DFT results

1. chalcopyrite-type LiPN2: the RPA on formation and cohesion (on PBEsol's orbitals) ΔE_f^RPA -0.82 eV atom⁻¹, E_coh (RPA) 4.44 eV atom⁻¹
2. PtBe5 [F-43m]: the RPA on formation and cohesion (on PBEsol's orbitals) ΔE_f^RPA -0.48 eV atom⁻¹
3. LaPtCd2 [Cmcm]: the RPA on formation and cohesion (on PBEsol's orbitals) ΔE_f^RPA -0.67 eV atom⁻¹
4. LiSrAs [Pnma]: the RPA on formation and cohesion (on PBEsol's orbitals) (remark: from grey As) ΔE_f^RPA -1.16 eV atom⁻¹
5. YNiSi2 [Cmcm]: the RPA on formation and cohesion (on PBEsol's orbitals) ΔE_f^RPA -0.82 eV atom⁻¹
6. half-Heusler LiInSn [F-43m]: the RPA on formation and cohesion (on PBEsol's orbitals) (remark: from fcc In and white Sn) ΔE_f^RPA -0.27 eV atom⁻¹
7. Li2Tl [Cmcm]: the RPA on formation and cohesion (on PBEsol's orbitals) ΔE_f^RPA -0.24 eV atom⁻¹, E_coh (RPA) 1.93 eV atom⁻¹
8. InAlSb2 [P-4m2]: the RPA on formation and cohesion (on PBE's orbitals) ΔE_f^RPA -0.21 eV atom⁻¹, E_coh (RPA) 2.99 eV atom⁻¹
9. ZrTiAs2 [P63mc]: the RPA on formation and cohesion (on PBEsol's orbitals) (remark: from hcp Zr, hcp Ti and grey As) ΔE_f^RPA -1.12 eV atom⁻¹
10. half-Heusler NbRuSb [F-43m]: the RPA on formation and cohesion (on PBE's orbitals) ΔE_f^RPA -0.49 eV atom⁻¹, E_coh (RPA) 5.83 eV atom⁻¹
11. Li2CaPb [Fm-3m]: the RPA on formation and cohesion (on PBEsol's orbitals) ΔE_f^RPA -0.46 eV atom⁻¹, E_coh (RPA) 2.27 eV atom⁻¹
12. alpha-NaN3: the RPA on formation and cohesion (on PBEsol's orbitals) ΔE_f^RPA 0.04 eV atom⁻¹, E_coh (RPA) 3.83 eV atom⁻¹; vs lab value: NaN3 (R-3m): formation enthalpy 21.71 kJ/mol (298 K)
13. NbRu [P4/mmm]: the RPA on formation and cohesion (on PBEsol's orbitals) ΔE_f^RPA -0.20 eV atom⁻¹
14. MgCoGe [Pnma]: the RPA on formation and cohesion (on PBEsol's orbitals) (remark: from ferromagnetic hcp Co) ΔE_f^RPA -0.27 eV atom⁻¹
15. AlB2 [P6/mmm]: the RPA on formation and cohesion (on PBEsol's orbitals) ΔE_f^RPA -0.05 eV atom⁻¹, E_coh (RPA) 4.79 eV atom⁻¹; vs lab value: formation enthalpy -67 kJ/mol (hexagonal)
16. NaIn [Fd-3m]: the RPA on formation and cohesion (on PBEsol's orbitals) (remark: from fcc In) ΔE_f^RPA -0.16 eV atom⁻¹
17. Ti3NH4 [R-3m]: the RPA on formation and cohesion (on PBE's orbitals) ΔE_f^RPA -0.80 eV atom⁻¹, E_coh (RPA) 4.24 eV atom⁻¹
18. Al2SiO2N2 [P21/m]: the RPA on formation and cohesion (on PBEsol's orbitals) ΔE_f^RPA -2.19 eV atom⁻¹, E_coh (RPA) 5.79 eV atom⁻¹
19. Be3As2 [I-42d]: the RPA on formation and cohesion (on PBEsol's orbitals) (remark: from grey As) ΔE_f^RPA -0.19 eV atom⁻¹
20. Mg2VN3 [Cmc21]: the RPA on formation and cohesion (on PBEsol's orbitals) ΔE_f^RPA -0.96 eV atom⁻¹, E_coh (RPA) 4.67 eV atom⁻¹
21. Li9Sn2Si [P-3m1]: the RPA on formation and cohesion (on PBEsol's orbitals) (remark: from white Sn) ΔE_f^RPA -0.37 eV atom⁻¹
22. YPt2Si [Cmcm]: the RPA on formation and cohesion (on PBEsol's orbitals) ΔE_f^RPA -1.19 eV atom⁻¹
23. CsK2P [Fm-3m]: the RPA on formation and cohesion (on PBE's orbitals) ΔE_f^RPA -0.29 eV atom⁻¹, E_coh (RPA) 1.72 eV atom⁻¹
24. Sc2Rh [I4/mcm]: the RPA on formation and cohesion (on PBEsol's orbitals) ΔE_f^RPA -0.67 eV atom⁻¹, E_coh (RPA) 4.89 eV atom⁻¹
25. Li2CaSiO4 [I-42m]: the RPA on formation and cohesion (on PBEsol's orbitals) ΔE_f^RPA -2.91 eV atom⁻¹, E_coh (RPA) 5.21 eV atom⁻¹
26. LaBi2 [C2/m]: the RPA on formation and cohesion (on PBEsol's orbitals) ΔE_f^RPA -0.82 eV atom⁻¹
27. MgZrN2 [R-3m]: the RPA on formation and cohesion (on PBE's orbitals) ΔE_f^RPA -1.50 eV atom⁻¹, E_coh (RPA) 5.72 eV atom⁻¹
28. Pd3Sb [Pmmn]: the RPA on formation and cohesion (on PBEsol's orbitals) ΔE_f^RPA -0.43 eV atom⁻¹, E_coh (RPA) 3.76 eV atom⁻¹
29. scheelite-type BaMoO4 [I41/a]: the RPA on formation and cohesion (on PBEsol's orbitals) ΔE_f^RPA -2.62 eV atom⁻¹, E_coh (RPA) 5.58 eV atom⁻¹; vs lab value: formation enthalpy -1547 kJ/mol, or -2.673 eV/atom (powder, 298.15 K, solution calorimetry)
30. cuprite Cu2O: the RPA on formation and cohesion (on PBE's orbitals) ΔE_f^RPA -0.51 eV atom⁻¹, E_coh (RPA) 3.48 eV atom⁻¹; vs lab value: formation enthalpy -168.6 kJ/mol, or -0.5825 eV/atom (cubic), cohesive energy 1094.4 kJ/mol (298.15 K, atomisation enthalpy at 298 K)
31. Sr3TiO5 [C2]: the RPA on formation and cohesion (on PBEsol's orbitals) (remark: from hcp Ti) ΔE_f^RPA -3.18 eV atom⁻¹
32. SrRh6As4 [P-6m2]: the RPA on formation and cohesion (on PBEsol's orbitals) (remark: from grey As) ΔE_f^RPA -0.66 eV atom⁻¹